According to r2SCAN shifted to the HSE06 gap, monoclinic NaBa3Pu2O9 (Cm) has a refractive index extrapolated to infinite wavelength of 2.08, an optical dielectric constant of 4.31, a RI at 589 nm of 2.17, a long-wavelength refractive-index anisotropy of 0.062, a birefringence (λ = 589 nm) of 0.111 and a direct absorption onset at α = 1 μm⁻¹ of 2.62 eV. According to r2SCAN shifted to the HSE06 gap, tetragonal CaMg30ZnO32 (P4/mmm) has a refractive index extrapolated to infinite wavelength of 1.70, an optical dielectric constant of 2.90, a RI at 589 nm of 1.72, a long-wavelength refractive-index anisotropy of 0.000, a birefringence (λ = 589 nm) of 0.000 and an Abbe coefficient of 64. At the r2SCAN shifted to the HSE06 gap level, tetragonal Hf2TiPt4Sb4 (I-42m) shows a refractive index extrapolated to infinite wavelength of 3.91, an optical dielectric constant of 15.3, a RI at 589 nm of 5.69, a long-wavelength refractive-index anisotropy of 0.088, a birefringence (λ = 589 nm) of 0.797 and a direct absorption onset at α = 1 μm⁻¹ of 1.81 eV. At the r2SCAN shifted to the HSE06 gap level, monoclinic Sr3(AsO4)2 (P2_1/c) shows a refractive index extrapolated to infinite wavelength of 1.63, an optical dielectric constant of 2.66, a RI at 589 nm of 1.65, a long-wavelength refractive-index anisotropy of 0.029, a birefringence (λ = 589 nm) of 0.030 and an Abbe coefficient of 55. According to r2SCAN+U shifted to the HSE06 gap, trigonal Ac3Ga2CrO9 (P-3m1) has a refractive index extrapolated to infinite wavelength of 2.06, an optical dielectric constant of 4.23, a RI at 589 nm of 2.09, a long-wavelength refractive-index anisotropy of 0.001, a birefringence (λ = 589 nm) of 0.001 and an Abbe coefficient of 49. According to r2SCAN shifted to the HSE06 gap, cubic Rb6MgF8 (Fm-3m) has a refractive index extrapolated to infinite wavelength of 1.40, an optical dielectric constant of 1.95, a RI at 589 nm of 1.40, an Abbe coefficient of 96, a direct absorption onset at α = 1 μm⁻¹ of 6.91 eV and a calculated E_onset − E_g of 0.12 eV. According to r2SCAN+rVV10 shifted to the HSE06 gap, CaGeS2 (P21/m) has a refractive index extrapolated to infinite wavelength of 3.03, an optical dielectric constant of 9.19, a RI at 589 nm of 3.30, a long-wavelength refractive-index anisotropy of 0.424, a birefringence (λ = 589 nm) of 0.752 and a direct absorption onset at α = 1 μm⁻¹ of 1.50 eV. At the r2SCAN+rVV10 shifted to the HSE06 gap level, tetragonal CsCaI2Br (P4/mmm) shows a refractive index extrapolated to infinite wavelength of 1.81, an optical dielectric constant of 3.27, a RI at 589 nm of 1.85, a long-wavelength refractive-index anisotropy of 0.026, a birefringence (λ = 589 nm) of 0.031 and an Abbe coefficient of 28. At the r2SCAN+U shifted to the HSE06 gap level, monoclinic CoAl2F9 (C2/m) shows a refractive index extrapolated to infinite wavelength of 1.43, an optical dielectric constant of 2.05, a RI at 589 nm of 1.45, a long-wavelength refractive-index anisotropy of 0.028, a birefringence (λ = 589 nm) of 0.033 and an Abbe coefficient of 32. Experiment gives BiB3O6 (C2) a refractive index of 1.7854 (single crystal, middle principal value). Experiment gives BiB3O6 (monoclinic, C2) an electronic permittivity of 3.3 (single crystal, along c, 300 K, polarized IR reflectivity). According to r2SCAN shifted to the HSE06 gap + spin-orbit coupling, orthorhombic BiB3O6 has a refractive index extrapolated to infinite wavelength of 2.04, an optical dielectric constant of 4.18, a RI at 589 nm of 2.09, a long-wavelength refractive-index anisotropy of 0.033, a birefringence (λ = 589 nm) of 0.040 and an Abbe coefficient of 28. According to r2SCAN+U+rVV10 shifted to the HSE06 gap, Cs2MnAuCl6 (I4/mmm) has a refractive index extrapolated to infinite wavelength of 2.28, an optical dielectric constant of 5.21, a RI at 589 nm of 1.82, a long-wavelength refractive-index anisotropy of 0.517, a birefringence (λ = 589 nm) of 0.291 and a direct absorption onset at α = 1 μm⁻¹ of 1.29 eV. At the r2SCAN shifted to the HSE06 gap level, monoclinic KCu2F5 (C2/c) shows a refractive index extrapolated to infinite wavelength of 1.52, an optical dielectric constant of 2.31, a RI at 589 nm of 1.54, a long-wavelength refractive-index anisotropy of 0.096, a birefringence (λ = 589 nm) of 0.107 and an Abbe coefficient of 38.